Calculated properties

Formula; Symmetry; Case; Theory; Remark; Result; experiment
cubic terbium dialuminide; Fd-3m; -; r²SCAN+SOC; -; "density of states N(E) averaged over approximately E_F ± 0.4 eV 0.692 states/eV per atom; largest local magnetic moment (spin contribution) 5.982 Bohr magnetons; maximum magnitude of the site-projected orbital moment 0.399 Bohr magnetons"; -
cubic Au4SnSr; F-43m; La-on-Sr substitution (La_Sr), 1 in 4; DFT (PBEsol); doubtful; substitution energy E_sub -0.59 eV; -
Ru5Si4Ta; -; (101) surface slab, about 9 Å thick (on the ordered crystal's own axes), with Co for the outermost Ru; DFT (PBEsol); -; "density of states N(E) averaged over approximately E_F ± 0.2 eV 0.470 states/eV per atom; spin polarization near E_F -0.70 %; largest local magnetic moment (spin contribution) 0.487 Bohr magnetons"; -
pyrite-type PbO2; Pa-3; Co substituting for Pb, 1 in 8; DFT (PBEsol); doubtful; substitution energy E_sub 1.37 eV; -
PdSnSe3; -; sheet; DFT-LDA; doubtful: the average over energy may be far from the value at the Fermi level itself, and can even change the other way; density of states N(E) averaged over approximately E_F ± 0.4 eV 0.431 states/eV per atom; -
Y3Cu2Zn4; C2/m; (001) surface, 7.6 Å film; DFT (r2SCAN); -; WF 3.67 eV; -
monoclinic Mo2Re2S5Te3; Pm; neutral Re-site vacancy (V_Re) (4-fold site), 48-atom cell; HISS; -; density of states N(E) averaged over approximately E_F ± 0.4 eV 0.255 states/eV per atom; -
rhombohedral diindium trisulfide; R-3c; Te-on-In substitution (Te_In), 1 in 16; DFT-LDA; doubtful: it includes the strain energy of another functional's geometry; substitution energy E_sub 2.64 eV; -
Cu2In3Ga; P-4m2; Ag substituting for In (site 2 of 3), 1 in 12; hybrid DFT (HSE06); doubtful; substitution energy E_sub 0.22 eV; -
trigonal Ag2Mg3Rh; P-3m1; neutral Rh-site vacancy (V_Rh), 48-atom cell; hybrid DFT (HSE06); -; density of states N(E) averaged over approximately E_F ± 0.4 eV 0.267 states/eV per atom; -
Al3Ir2PdZr3; -; (10-10) surface slab, about 12 Å thick (on the ordered crystal's own axes), with Ta for the outermost Zr; DFT (r2SCAN); -; WF 4.60 eV; -
rhombohedral LaRhSr2; R3m; -; N12; doubtful: it includes the strain energy of another functional's geometry; heat of formation -0.18 eV atom⁻¹; -
hexagonal cadmium monoxide; P63/m; -; hybrid DFT (HSE06); -; volume per atom 19.9 Å³/atom; CdO (Fm-3m): volume 12.94 Å³/atom (diffraction)
Si5GeSn4; I-4m2; neutral Si vacancy (site 1 of 3), 30-atom cell; DFT (r2SCAN); -; "avg. 1NN radial relaxation around the defect (+ outward, − inward) -0.254 Å; max. displacement of host atoms 0.266 Å"; -
rhombohedral CuPt4; R-3m; (10-11) surface plane, 7.1 Å film; DFT (r2SCAN); -; "nearest-neighbor distance averaged over all atoms 2.609 Å; extent of the slab's atomic coordinates along the surface normal 6.442 Å; shortest interatomic distance 2.553 Å"; -
rhombohedral Ni4Sn2YZn; R-3m; -; SevenNet-0 (machine-learned potential); -; heat of formation -0.36 eV atom⁻¹; -
hexagonal AlGaPt2Zr2; P-6m2; neutral Al-site vacancy (V_Al), 36-atom cell, from the pure elements; r²SCAN+SOC; doubtful: it includes the strain energy of another functional's geometry; energy of formation 2.36 eV; -
monoclinic Ge3S2Se3Sn2; Cm; neutral Ge on the Se site (Ge_Se) (site 3 of 3), 30-atom cell, from the pure elements; DFT (r2SCAN); doubtful: it includes the strain energy of another functional's geometry; energy of formation 1.58 eV; -
monoclinic AgAu8Pd2; C2/m; (110) surface plane, 7.8 Å film; r²SCAN+SOC; -; WF 5.04 eV; -
monoclinic As3SnZn2; Cc; (010) surface plane, 12.2 Å film; DFT (r2SCAN); -; WF 5.39 eV; -
Heusler AlNi2Sc; -; Cu-on-Ni substitution (Cu_Ni), 1 in 16; DFT (r2SCAN); -; density of states N(E) averaged over approximately E_F ± 0.4 eV 0.586 states/eV per atom; -
monoclinic Cd5Se4Te2Zn; Cm; neutral Se-site vacancy (V_Se) (site 3 of 4), 36-atom cell; HISS+SOC; -; "computed largest energy gap near the Fermi level 1.917 eV; computed ε(lowest unoccupied) − ε(highest occupied) 1.917 eV"; -
GeSiC; P1; neutral Si-on-C antisite (site 4 of 4), 48-atom cell; DFT (PBEsol); -; density of states N(E) averaged over approximately E_F ± 0.4 eV 0.154 states/eV per atom; -
tetragonal Br2Cl4K2Ru; I4/mmm; -; vdW-DF-C09; doubtful: it includes the strain energy of another functional's geometry; heat of formation -1.50 eV atom⁻¹; -